Calculated properties

1. Tl2MnPdF6 (I4/mmm): r2SCAN+U fit to orders, Monte Carlo antiferromagnetic ordering temperature T_N by total-energy mapping 16 K
2. LiAuS (Cmme): r2SCAN+rVV10 atomic volume 18.7 A^3/atom [measured: LiAuS (Fddd): volume 18.69 Å³/atom (153 K, diffraction)]
3. Cr(OH)3 (No. 1): r2SCAN+rVV10 atomic volume 7.8 A^3/atom
4. TiCrGe (No. 189): PBE maximum atomic magnetic moment μ_max 1.36 μB, magnetic polarization J 0.32 T, magnitude of the spin polarization at the Fermi level 74 %, energy of the lowest non-ferromagnetic order relative to the ferromagnetic state 37 meV per magnetic atom
5. divanadium hydride (No. 115): r2SCAN atomic volume 9.7 A^3/atom
6. RaZn2As2 (No. 139): HSE06 computed direct band gap 0.95 eV
7. LuMnNi4 (P63mc): r2SCAN atomic volume 13.2 A^3/atom
8. Mg2Nb3B4O3 (No. 164): PBE net spin moment 0.00 μB per atom
9. Sr2CuNiO4 (No. 139): r2SCAN+U maximum atomic magnetic moment μ_max 0.59 μB, magnetic polarization J 0.11 T, magnitude of the spin polarization at the Fermi level 14 %, energy of the lowest non-ferromagnetic order relative to the ferromagnetic state 131 meV per magnetic atom
10. potassium tetraselenoantimonate (No. 161): r2SCAN density ρ 3.52 g/cm^3, E_compound − E_competing phases -31 meV per atom, cohesive energy per atom 2.93 eV atom⁻¹
11. LuCd2TaO6 (No. 148): r2SCANh net spin moment 0.00 μB per atom
12. ordered Hf2Ta0.5Nb1.5O9 (No. 1): HSE06 with spin-orbit coupling computed band gap 3.96 eV